First-principles data

| Crystal | Space group | System | Functional | Remark | Result | experiment |
|---|---|---|---|---|---|---|
| Sn3Si6C | Imm2 | at 4 GPa | DFT-r2SCAN | - | cell volume per atom 20.8 Å3/atom | - |
| ErMnIr4 | F-43m, no. 216 | - | DFT-PBEsol | not the ground state | theoretical density 16.62 g/cm³; mean nearest-neighbour distance 2.742 Å; lattice parameter a 7.344 Å; mean bond length between the Ir site and its 6 nearest neighbours 2.596 Å | - |
| chalcopyrite magnesium silicon nitride | - | - | SCAN | - | calculated band gap 4.03 eV | MgSiN2 (wurtzite-type superstructure, orthorhombic, Pna21): band gap = 5.6 eV (powder, X-ray absorption and emission spectroscopy) |
| Cu2ZnGeTe4 | I-4, no. 82 | -2% [100] uniaxial strain | DFT-HSE06 | - | calculated direct band gap 0.694 eV | - |
| NaAlSiSe4 | I-4, no. 82 | - | DFT-r2SCAN | - | CBM effective mass 0.76 m_0 | - |
| WMoSn | I4/mmm, no. 139 | (001) in-plane biaxial strain of +1% | revTPSS | - | calculated band gap 0.00 eV | - |
| In4P2AsSb | P3m1, no. 156 | - | WC | - | formation enthalpy -0.14 eV/atom | - |
| Nb2Pd | Fmmm | -1% biaxial strain in the (100) plane | DFT-HSE06 | - | cell volume per atom 16.5 Å3/atom | - |